Calculated properties

PW91 run on Co6MoTa (space group P-6m2), at 2.5 GPa finished: density of states within about 0.2 eV of the Fermi level = 0.944 states/eV per atom
r2SCAN run on NiKPS4 (space group P4_2/mnm), (001) biaxial strain, ε = +2% (remark: doubtful) finished: hole mass (harmonic mean over directions) = 4.412 m_e
LDA run on cubic Ti2C, (110) biaxial strain, ε = -1.6% finished: density of states within about 0.4 eV of the Fermi level = 0.536 states/eV per atom
PBE+D3(BJ) run on PdS2 (space group Pbca), (001) biaxial strain, ε = -1.6% (remark: doubtful) finished: density of states within about 0.4 eV of the Fermi level = 0.135 states/eV per atom
MEAM (force field) run on rock salt TiN (space group Fm-3m), +2% biaxial (001) strain at constant perpendicular cell length finished: energy relative to the unstrained cell = 16.28 meV/atom, mean in-plane stress, positive in tension = 12.99 GPa
PBE run on monoclinic WO3 (space group P2_1/c), [001] axis strained uniaxially by -1.6% (remark: doubtful: the cells may differ in a second way, such as a distortion that only some of them made, so their differences needn't come from the stated change) finished: lattice constant a = 7.747 Å, lattice constant b = 7.603 Å, density = 6.753 g/cm³, mean distance to the nearest neighbour = 1.813 Å, shortest distance from O to its first shell of neighbours = 1.801 Å, longest distance from O to its first shell of neighbours = 2.004 Å [experiment: WO3 (monoclinic, P21/c): a = 7.297, b = 7.528, c = 7.68 Å (powder, P21/n setting, XRD Rietveld refinement, on the paper's own axes); unstrained WO3 (P21/c): density 7.16 g/cm³ (crystalline, approximate)]
r2SCAN run on Li2TlPb (space group Fm-3m) finished: bulk modulus = 33 GPa
revPBE run on InBSb2 (space group P3m1) finished: volume = 27.7 Å³/atom
PET-OMAD-S (machine-learned potential) run on AlScN2 (space group Pna2_1) (remark: doubtful: it relaxed to a cell whose proportions differ from the given one's by over 8%) finished: volume = 11.7 Å³/atom
LDA run on HgZn2Pb (space group F-43m) finished: density of states within about 0.2 eV of the Fermi level = 0.378 states/eV per atom, mean Fermi velocity = 11.36 10⁵ m/s
r2SCAN run on Pd4SiGe3 (space group P21/m), at 3 GPa finished: density of states within about 0.4 eV of the Fermi level = 0.261 states/eV per atom
GW (G0W0 from PBEsol) run on GaAl3P4 (space group P-43m), +1.6% biaxial (111) strain at constant perpendicular cell length finished: theoretical smallest direct gap = 2.157 eV
r2SCAN run on TiZrBa2O6 (space group P4mm) (remark: doubtful) finished: volume = 13.8 Å³/atom
PBE run on ZnInCdNi (space group P4mm) finished: density of states within about 0.2 eV of the Fermi level = 0.336 states/eV per atom, mean Fermi velocity = 7.558 10⁵ m/s
GFN1-xTB (tight binding) run on Ni7PdSi8 (space group Cm), (001) biaxial strain, ε = -3% (remark: doubtful: it relaxed to a cell whose proportions differ from the given one's by over 8%) finished: energy relative to the unstrained cell = 10.95 meV/atom, mean in-plane stress, positive in tension = -3.956 GPa
GW (G0W0 from PBE) run on t-ZrO2, (001) biaxial strain, ε = -1.2% finished: theoretical smallest direct gap = 5.773 eV [experiment: ZrO2 (tetragonal, P42/nmc): smallest direct gap 5.87 eV (film, nanostructure, 5 nm layers in Al2O3 nanolaminate, Al2O3 absorption subtracted, optical transmission and reflection)]